Computed values

When WP (Pnma) is measured, the Debye temperature is 472 K (single crystal, calorimetric, low-temperature specific heat).
Q: What does r2SCAN give for WP in P-6m2, #187?
A: The θD from elastic constants is 483.5 K.

When Fe (Im-3m) is measured, the Debye temperature is 470 K (α).
Q: What does revPBE give for bcc Fe?
A: The θD from elastic constants is 441.6 K.

Q: What does PBEsol give for Cu3Au-type NiPt3?
A: The θD from elastic constants is 313.6 K.

In the lab, AlSb (F-43m) shows a Debye temperature of 292 K (referred to 0 K).
Q: What does PBEsol give for wurtzite AlSb?
A: The θD from elastic constants is 277.3 K.

Task: estimate the PET-MAD-S 1.6 (machine-learned potential) result for SnSi4CGe4 in Cm, #8.
Answer: θD from elastic constants 426.4 K

Task: estimate the PBE result for Sc2InAlN4 in P2/m, #10.
Answer: θD from elastic constants 694.6 K

Q: What does PBEsol give for ScAlO3 in Imma?
A: The θD from elastic constants is 729.3 K and the hole effective mass (harmonic mean over directions) is 1.227 m_e.

When InN (P63mc) is measured, the Debye temperature is 660 K (298 K).
Task: estimate the PBE result for rocksalt InN.
Answer: θD from elastic constants 479.9 K